Computed values

compound & symmetry & theory & remark & volume [Å³ per atom] & measured \\
\hline
MnPbAg$_2$Cl$_6$ & R$\bar{3}$, no. 148 & HISS & - & 26.5 & - \\
Ag$_2$CuAu$_9$ & Cmmm, no. 65 & PET-OMat-S (machine-learned potential) & - & 17.4 & - \\
Hf5In & P4/mmm & DFT-PBEsol & - & 21.5 & - \\
Ba$_2$H$_2$Br$_3$Cl & Pm, no. 6 & DFT-PBEsol & - & 26.7 & - \\
ZrKF$_5$ & Immm, no. 71 & PET-MAD-S 1.6 (machine-learned potential) & - & 20.1 & ZrKF5 (P-1): volume = 13.64 Å³/atom (293 K, diffraction) \\
Cs$_3$F$_2$Cl & P$\bar{3}$m1, no. 164 & SevenNet-l3i5 (machine-learned potential) & - & 33.5 & - \\
ZnCaGe & P6$_3$/mmc, no. 194 & DFT-r2SCAN & - & 21.6 & - \\
Zn$_4$RuLa$_2$ & P4/nmm, no. 129 & DFT-PBEsol & - & 19.2 & - \\
Co$_2$ZrP$_2$ & I4/mmm, no. 139 & DFT-PBEsol & - & 12.4 & - \\
Al$_8$Cu$_2$Co$_3$ & Cmmm, no. 65 & r2SCAN+rVV10 & - & 14.0 & - \\
Cu$_4$NiPd & P4/mmm, no. 123 & EAM (force field) & doubtful: it relaxed to a cell whose proportions differ from the given one's by over 8% & 12.3 & - \\
ZrAu$_2$K$_2$Te$_4$ & C222, no. 21 & DFT-PBEsol & - & 31.5 & - \\